First-principles data

With MACE-MPA-0 (machine-learned potential), we obtain for CaSeO4 (space group P6222) (remark: without LO-TO splitting) a top zone-centre optical mode of 849 cm⁻¹.
With DFT-LDA, we obtain for BiSbSe2Te (space group R3m) (remark: without LO-TO splitting) a top zone-centre optical mode of 183 cm⁻¹. Experiment gives BiSbSe2Te (R3m) a highest zone-centre phonon of 186.6 cm⁻¹ (5 K, polarised Raman scattering).
Calculations on CuGaOSe (space group R3m) with MACE-MPA-0 (machine-learned potential) (remark: without LO-TO splitting) yield a top zone-centre optical mode of 301 cm⁻¹.
Calculations on a sheet of Ge2P2Te (-1.2% biaxial strain in its plane) with GGA-PBEsol (remark: without LO-TO splitting) yield a top zone-centre optical mode of 379 cm⁻¹.
Calculations on titanium niobium silicide (TiNbSi2) (space group Cmmm) (+1.2% biaxial strain in the (001) plane) with GGA-PBEsol (remark: without LO-TO splitting) yield a top zone-centre optical mode of 381 cm⁻¹.
Calculations on TlGaPAs (space group Pmm2) (+2% uniaxial strain along [001], other dimensions held) with PET-MAD-S 1.6 (machine-learned potential) (remark: without LO-TO splitting) yield a top zone-centre optical mode of 298 cm⁻¹.
With MACE-MPA-0 (machine-learned potential), we obtain for indium aluminum gallium selenide (InAlGa2Se6) (space group Cm) (remark: without LO-TO splitting) a top zone-centre optical mode of 261 cm⁻¹.
With PBEsol+D3(BJ), we obtain for magnesium zinc oxide (Mg2ZnO3) (space group P-3m1) (-0.5% uniaxial strain along [0001]) (remark: without LO-TO splitting) a top zone-centre optical mode of 629 cm⁻¹.
With PET-OMat-S (machine-learned potential), we obtain for orthorhombic MgSiN2 (space group Pna21) (remark: without LO-TO splitting) a top zone-centre optical mode of 933 cm⁻¹. When it is measured, the highest zone-centre phonon is 1026 cm⁻¹ (wurtzite-derived orthorhombic, powder, Raman).
Calculations on VSi2C2Sn (space group P3m1) with PET-OMat-S (machine-learned potential) (remark: without LO-TO splitting) yield a top zone-centre optical mode of 796 cm⁻¹.
Calculations on cubic perovskite cesium cadmium fluoride with PET-MAD-S 1.6+D3(BJ) (machine-learned potential) (remark: without LO-TO splitting) yield a top zone-centre optical mode of 390 cm⁻¹.
Calculations on cesium gold indium bromide (Cs2AuInBr6) (space group Fm-3m) (on the lattice of Rb2AuInBr6) with PET-OMAD-S (machine-learned potential) (remark: without LO-TO splitting) yield a top zone-centre optical mode of 169 cm⁻¹.
With rVV10, we obtain for Zr4S2Se3Te3 (space group P3m1) (remark: without LO-TO splitting) a top zone-centre optical mode of 294 cm⁻¹.
With r²SCAN, we obtain for ruthenium iron sulfide (RuFeS4) (space group P2/m) (remark: without LO-TO splitting) a top zone-centre optical mode of 463 cm⁻¹.
Calculations on a sheet of MoSe2 with Stillinger-Weber (force field) (remark: without LO-TO splitting) yield a top zone-centre optical mode of 403 cm⁻¹.
With MACE-MPA-0+D3(BJ) (machine-learned potential), we obtain for Cs2CdS2O6 (space group R-3m) (remark: without LO-TO splitting) a top zone-centre optical mode of 847 cm⁻¹.